Simulation summary

Calculations on SSb4Y5 (001) (space group I4/m, No. 87) with r²SCAN+rVV10 yield a work function of 3.64 eV. Calculations on RuSSb (space group P2_1/c, No. 14) with G0W0 from r²SCAN yield an electrons' onset of fast impact ionisation by G0W0 of 3.26 eV, a computed band gap by G0W0, as the ionisation rates use it of 1.35 eV, a holes' onset of fast impact ionisation by G0W0 of 2.9 eV and a lifetime of electrons 15 eV above the conduction bottom by G0W0 of 0.59 fs. With hybrid DFT (HSE06), we obtain for Al2F2O4Sn (space group Pnma, No. 62) an energy of formation of -2.78 eV per atom. Calculations on the (103) surface of CaCo2P2 (space group I4/mmm) with DFT (r2SCAN) yield a work function of 3.68 eV. With DFT (r2SCAN), we obtain for CoGeV (space group Pnma, No. 62) a net moment of 0.00 μB per atom. With phonons alone in PBEsol, with the spins held in order, at 300 K, we obtain for GdPd3 (space group Pm-3m, No. 221) a phonon-limited mean free path of electrons at 300 K of 20.5 nm and a phonon-limited resistivity at 300 K of 9.83 μΩ cm. Calculations on HgP4 (space group P-3m1, No. 164) with r²SCAN+D4 yield a density of 4.82 g/cm³ and an energy above competing phases of 43 meV/atom. Calculations on C2NZr6 (10-1) (space group C2/m, No. 12) with DFT (r2SCAN) yield a work function of 3.56 eV. With DFT (r2SCAN), we obtain for N4Y5Zr (space group C2/m, No. 12) a volume of 17.4 Å³ per atom. With r²SCAN+rVV10, we obtain for CaCu5-type YCu5 (space group P6/mmm) a volume of 14.4 Å³ per atom. When it is measured, the volume is 14.76 Å³/atom (diffraction). Calculations on AsCa2Cl (space group R-3m, No. 166) with r²SCAN+rVV10 yield a volume of 26.1 Å³ per atom. With Meep, on r²SCAN, we obtain for Y5Pd2In4 (space group Pbam) a contrast of the mask's dense lines of 93.1 % and a mask's difference in best focus between two pitches of 12.3 nm. Calculations on Ba3CaO4 (space group Amm2) with PBE0 yield a volume of 20.0 Å³ per atom. With DFT (r2SCAN), we obtain for CuHgITe (space group Pmma, No. 51) a shear modulus of 11 GPa and a Young's modulus of 30 GPa. Calculations on beta-HfMo2O8 (space group C2/c) with hybrid DFT (HSE06) yield a lattice thermal conductivity along a at 300 K by the Boltzmann equation in HSE06 of 2.58 W/(m K), a lattice thermal conductivity along b at 300 K by the Boltzmann equation in HSE06 of 1.95 W/(m K), a lattice thermal conductivity along c at 300 K by the Boltzmann equation in HSE06 of 2.58 W/(m K), a free path beyond which half of the heat is carried at 300 K by the Boltzmann equation in HSE06 of 13.6 nm, a mean lattice thermal conductivity with one isotope of each element at 300 K by the Boltzmann equation in HSE06 of 2.48 W/(m K) and a share of the heat-carrying phonons' scattering that is by four-phonon collisions at 300 K by the Boltzmann equation in HSE06 of 21.3 %. Calculations on Ge2InLiO6 (space group C2/c, No. 15) with DFT (r2SCAN) yield a bulk modulus of 93 GPa. Calculations on YPd5As (space group P4/mmm) with DFT (r2SCAN) yield a volume of 17.0 Å³ per atom. With AMSET without the carriers' screening of phonons (r²SCAN's bands fitted to HSE06's, without spin-orbit coupling), we obtain for SnSi2Te6 (space group C2/c) (temperature: 600, bands: hse06, carriers: holes, doping: 19) a Seebeck coefficient with 10¹⁹ holes per cm³ at 600 K by AMSET of 388 μV/K, a peak power factor with holes at 600 K by AMSET of 6.2 μW/(cm K²), a peak power factor with holes at 600 K by AMSET along the best axis of 8.9 μW/(cm K²), a ratio of the best axis's peak power factor with holes at 600 K by AMSET to the worst axis's at that doping of 1.8 and a peak figure of merit with holes at 600 K for an assumed lattice of 0.32. With optB86b-vdW, we obtain for FSbSe2Sr (space group P4/nmm, No. 129) a volume of 24.1 Å³ per atom. Calculations on N3NbSr2 (space group C2/c, No. 15) with r²SCAN+rVV10 yield a density of 4.91 g/cm³, an energy above competing phases of -189 meV/atom and a cohesive energy of 5.52 eV/atom. With DFT (r2SCAN), we obtain for Fe3GaSi2 (space group P6/mmm, No. 191) a bulk modulus of 150 GPa. With r²SCAN with independent particles and HSE06's gap, we obtain for β-Ga2O3 a Abbe number of 42.4, a spread of the onset of absorption between polarisations of 0.67 eV, an electronic permittivity by independent particles of 3.46, a limiting solar efficiency of a film 500 nm thick of 0.0 % and an absorption coefficient at 589 nm of 0.00 per μm. Experimentally, it has an electronic permittivity of 3.7 (square of refractive index). Calculations on Hf3N2Zr (space group C2/m, No. 12) with DFT (r2SCAN) yield a plasma energy in r2SCAN of 3.40 eV, a resistivity at 300 K of a square wire 8 nm wide in r2SCAN of 70.5 μΩ cm, a phonon-limited resistivity at 77 K by Ziman's formula in r2SCAN of 8.69 μΩ cm, a Drude lifetime of the electrons at 300 K of 6.99 fs, a rise of the phonon-limited resistivity with temperature at 300 K in r2SCAN of 0.387 % per K and a ratio of the highest to the lowest resistivity by direction in r2SCAN of 1.54. With r²SCAN+U, from the elastic constants, we obtain for I2MnO6 (space group P2_1, No. 4) a longitudinal sound speed of a polycrystal of 3.41 km/s, a shear sound speed of a polycrystal of 1.98 km/s and a Debye temperature from the elastic constants of 252 K.